Calculated properties

* Zr2WC2 (space group P4/mbm): vdW-DF3-opt1 volume 12.8 Å³/atom
* rhombohedral In6BSb7 (space group R3): GW (G₀W₀@r²SCAN) calculated band gap 0.38 eV
* orthorhombic PuIn2 intermetallic (space group Cmmm), +1.5% isotropic strain within the (100) plane: PBEsol (remark: not the ground state) volume 23.9 Å³/atom
* hexagonal La2O3 (space group P-3m1), +2% uniaxial strain along [11-20]: PBEsol mean transverse strain -0.794 %
* hexagonal Nb6CuAsP (space group P-6), (0001) biaxial strain, ε∥ = +2.4%, ε⊥ = 0: optB88-vdW density of states within about 0.2 eV of the Fermi level 0.933 states/eV per atom
* cubic potassium manganese chloride (space group Pm-3m), at a pressure of 1 GPa: LDA hole mass (harmonic mean over directions) 0.987 m_e, largest spin moment on one atom 4.148 μB [observed: KMnCl3 (α, Pnma) at ambient pressure: ordered moment 4.6 μB (for Mn)]
* triclinic ScBiS3 (scandium bismuth sulfide) (space group P-1), P-1 ordering, 58% unlike pairs: WC (remark: doubtful: it includes the strain energy of another functional's geometry) energy relative to the P21/m order 14.91 meV/atom
* monoclinic PuGe2 (plutonium germanide) (space group C2/c), under uniaxial strain of +0.75% in the [001] direction: PBEsol lattice constant c 8.383 Å
* hexagonal Hf3Ni3Ge2Si (space group P-62m), +1.2% isotropic strain within the (10-10) plane: SevenNet-0 (machine-learned potential) volume 15.2 Å³/atom
* 3R-gallium selenide: DD-r²SCANH calculated band gap 2.11 eV [observed: band gap 2.0 eV]
* monoclinic La3Al15Hf5O37 (lanthanum aluminum hafnium oxide) (space group Cc): HSE06 mean distance from the Hf site to its first shell of neighbours 2.087 Å
* cubic ZnRhTe (zinc rhodium telluride) (space group F-43m): SOGGA density of states within about 0.2 eV of the Fermi level 0.456 states/eV per atom, mean Fermi velocity 6.484 10⁵ m/s, shear modulus (Hill average) 21.98 GPa, Young's modulus (Hill average) 62.36 GPa, elastic constant C11 153.4 GPa, elastic constant C12 114.8 GPa
* tetragonal AgZn2GaTe4 (silver zinc gallium telluride) (space group I-42m): HSE06 calculated smallest direct gap 1.643 eV
* rhombohedral MgTi2TaO6 (magnesium titanium tantalum oxide) (space group R3), -1.6% isotropic strain within the (0001) plane: r²SCAN (remark: doubtful: the average over energy may be far from the value at the Fermi level itself, and can even change the other way) density of states within about 0.2 eV of the Fermi level 0.428 states/eV per atom
* rhombohedral K3Ag3SbAs (space group R3m), at a pressure of 3 GPa: PBEsol volume 25.8 Å³/atom
* tetragonal Sc5Ag4Al intermetallic (space group P4/mmm), -0.75% isotropic strain within the (100) plane: r²SCAN density of states within about 0.2 eV of the Fermi level 0.658 states/eV per atom, energy relative to the unstrained cell 0.531 meV/atom, mean in-plane stress, positive in tension -0.628 GPa
* SrGe3Te4 (space group Pm): MACE-MPA-0 (machine-learned potential) lowest optical phonon at the zone centre (negative if imaginary) 28.08 cm⁻¹
* Ag3Pt3NiSn (space group Amm2): SevenNet-l3i5 (machine-learned potential) formation energy -0.08 eV/atom
* hexagonal WMo2Se6 (tungsten molybdenum selenide) (space group P-6m2), +1.5% isotropic strain within the (0001) plane: HSE06+D3 calculated smallest direct gap 1.624 eV, hole mass (harmonic mean over directions) 0.938 m_e, energy relative to the unstrained cell 6.493 meV/atom, mean in-plane stress, positive in tension 3.366 GPa
* Mo3Se4Te2 (space group P-6m2): HSEsol calculated smallest direct gap 1.017 eV
* orthorhombic Ba2HfOS3 (space group Immm), -1% isotropic strain within the (001) plane: PBEsol volume 23.2 Å³/atom
* orthorhombic RbIn3I4 (rubidium indium iodide) (space group Cmmm): vdW-DF3-opt1 (remark: doubtful) electron effective mass 0.28 m_e
* orthorhombic UFeSe3 (uranium iron selenide) (space group Cmcm): SevenNet-0 (machine-learned potential) volume 19.7 Å³/atom
* ZnCu2O3 (space group Cmmm): HISS density of states within about 0.2 eV of the Fermi level 0.267 states/eV per atom